{"formula": "tetragonal CdKRbCl4", "sg": "I4mm", "xc": "r2SCAN+rVV10", "volume [Å³ per atom]": 30.1}
{"formula": "Ag2AlCr2S6", "sg": "C2/m", "xc": "r²SCAN", "volume [Å³ per atom]": 20.3}
{"formula": "triclinic Cr2Rb2O7", "expt.": "Cr2Rb2O7 (C2/c): volume = 17.69 Å³/atom (diffraction)", "xc": "r²SCAN", "volume [Å³ per atom]": 17.9}
{"formula": "triclinic C5H16ClN2O4PPd", "sg": "P-1", "expt.": "volume = 9.53 Å³/atom (100 K, diffraction)", "xc": "r2SCAN+rVV10", "volume [Å³ per atom]": 9.2}
{"formula": "rhombohedral In2PbTlBr6", "sg": "R3", "xc": "r2SCAN+rVV10", "volume [Å³ per atom]": 36.4}
{"formula": "monoclinic RuNiS4", "sg": "P21/c", "xc": "r²SCAN", "volume [Å³ per atom]": 15.1}
{"formula": "Pt12ZnGa3", "sg": "P4/mmm", "xc": "r²SCAN", "volume [Å³ per atom]": 14.9}
{"formula": "GdCuAl2", "sg": "Cmmm", "xc": "r²SCAN", "volume [Å³ per atom]": 19.2}
{"formula": "triclinic C15H12F2O2", "sg": "P-1", "xc": "r2SCAN+rVV10", "volume [Å³ per atom]": 9.5}
{"formula": "orthorhombic RuLa3Ba", "sg": "Pmmm", "xc": "r²SCAN", "volume [Å³ per atom]": 40.4}
{"formula": "tetragonal GaZn3Cu4", "sg": "P4/mmm", "xc": "r²SCAN", "volume [Å³ per atom]": 12.6}
{"formula": "monoclinic Pd6Sr2P", "sg": "C2/m", "xc": "r²SCAN", "volume [Å³ per atom]": 18.5}
{"formula": "triclinic HgAgAt2", "sg": "P-1", "xc": "r2SCAN+rVV10", "volume [Å³ per atom]": 35.7}
{"formula": "CaNiVO(PO4)2", "sg": "Pnma", "expt.": "volume = 11.89 Å³/atom (diffraction)", "xc": "r2SCAN+U", "volume [Å³ per atom]": 11.8}
{"formula": "tetragonal RuCuAc2O6", "sg": "I4/m", "xc": "r²SCAN", "volume [Å³ per atom]": 12.9}
{"formula": "triclinic C17H13AgClN3S", "sg": "P-1", "xc": "r2SCAN+rVV10", "volume [Å³ per atom]": 10.5}